Calculated properties

Compound, Space group, Case, experimental value, Method, Remark, Result
La3ScO6, "Cm, monoclinic", -, -, GGA-PBE, -, average Sc-site bond length (7 nearest neighbors) 2.548 Å
Sc6MgCdC2, "Fm-3m, cubic", -, -, r²SCAN, -, average DOS within approximately ±0.2 eV of the Fermi level 1.129 states/eV per atom
Mo4SSe7, Pm, -2.4% uniaxial strain along [100], -, rVV10, -, theoretical energy band gap 0.70 eV
Ti4C3N, Pm-3m, -0.8% biaxial strain in the (001) plane, -, PET-MAD-S 1.6 (machine-learned potential), -, elastic strain energy 2.539 meV per atom; mean in-plane stress σ_∥ (positive = tensile) -5.076 GPa
TaVCN, P4/mmm, -, -, GGA-PBE, -, average DOS within approximately ±0.2 eV of the Fermi level 0.569 states/eV per atom; average band velocity magnitude at E_F 5.074 10⁵ m/s
Y3In2Al2GaN8, "Cm, monoclinic", -2.4% uniaxial strain along [100], -, GGA-PBEsol, -, V/N 11.7 Å^3/atom
MnFe3, "C2/m, monoclinic", -1% biaxial strain in the (001) plane, -, GGA-PBE, doubtful, largest Fe–ligand distance in the first coordination shell 2.516 Å; ε_zz (z normal to the (001) plane) 0.476 %
NaLiS2, P3m1, -, -, PBEsol+D3, -, V/N 18.5 Å^3/atom
TaVCo4, "F-43m, cubic", -, -, GGA-PBE, -, theoretical energy band gap 0.00 eV
HfZrN2, "P4/mmm, tetragonal", +2% uniaxial strain along [100], -, rev-vdW-DF2, -, "average DOS within approximately ±0.2 eV of the Fermi level 0.310 states/eV per atom; average band velocity magnitude at E_F 10.05 10⁵ m/s; elastic strain energy 4.939 meV per atom; uniaxial stress (+ tensile, − compressive) 6.658 GPa"
CdBe3S3Se, "P3m1, trigonal", -, -, GGA-PBEsol, -, lowest Γ-point phonon frequency excluding acoustic modes (imaginary reported as negative) 49.56 cm-1; average electronic part of the relative permittivity 5.920; n_∞ (orientational average) 2.433; extraordinary minus ordinary refractive index 0.108
NbSSe, -, 2D form, -, SevenNet-0 (machine-learned potential), without LO-TO splitting, maximum zone-center phonon frequency (no LO-TO splitting) 324 cm-1
GeSi3, Cm, -, -, GGA-PBEsol, -, minimum distance from Si to its nearest neighbors 2.347 Å; largest Si–ligand distance in the first coordination shell 2.415 Å
vacancy-ordered double perovskite rubidium hexabromostannate(IV), "Fm-3m, cubic", at 2 GPa, -, optB86b-vdW, -, theoretical direct band gap 0.871 eV
KAlSiO4, "P31c, trigonal", "-3% biaxial strain in the (0001) plane, other dimensions held", -, GGA-PBEsol, -, direction-averaged hole mass m_h (harmonic mean) 1.828 mₑ; elastic strain energy 11.94 meV per atom; mean in-plane stress σ_∥ (positive = tensile) -4.411 GPa
aluminum orthoniobate, "P-4m2, tetragonal", at 5 GPa, -, GGA-PBE, doubtful, electron effective mass m* 0.70 mₑ
hexagonal indium zinc sulfide, "P63mc, hexagonal", "-3% uniaxial strain along [1-100], other dimensions held", "unstrained ZnIn2S4 (hexagonal, P63mc): band gap = 2.4 eV (powder, UV-vis diffuse reflectance)", HSE06+D3(BJ)-ATM, -, theoretical direct band gap 1.009 eV
boron nitride, "F-43m, cubic", -2% biaxial strain in the (001) plane, "BN (hexagonal (layered), P63/mmc): smallest direct gap = 6.42 eV (film, 300 K, photocurrent excitation spectroscopy)", PBE0, -, theoretical direct band gap 11.22 eV
iron ditelluride, "P63/mmc, hexagonal", -, -, DFT-LDA, doubtful: it includes the strain energy of another functional's geometry, relative energy vs. the Pnnm polymorph 233.9 meV per atom
cubic KPbCl3, -, -, -, GW (G0W0@PBE), -, theoretical direct band gap 3.323 eV
D019 trititanium aluminide, -, -, formation enthalpy = -96 kJ/mol, revPBE, doubtful: it includes the strain energy of another functional's geometry, E_form -0.28 eV/atom
CeMgBiSb, "P4/nmm, tetragonal", -, -, PET-OMat-S (machine-learned potential), -, Voigt–Reuss–Hill shear modulus 26.94 GPa; E_VRH 68.04 GPa; elastic stiffness constant C11 80.64 GPa; elastic stiffness constant C12 40.45 GPa; elastic stiffness constant C13 30.46 GPa; elastic stiffness constant C33 69.14 GPa
antifluorite potassium chloroplatinate, -, -, "volume = 25.78 Å³/atom (295 K, diffraction)", GGA-PBEsol, -, V/N 25.1 Å^3/atom
NbTaC2, P4/mmm, -, -, PET-OMat-S (machine-learned potential), -, lowest Γ-point phonon frequency excluding acoustic modes (imaginary reported as negative) 165.9 cm-1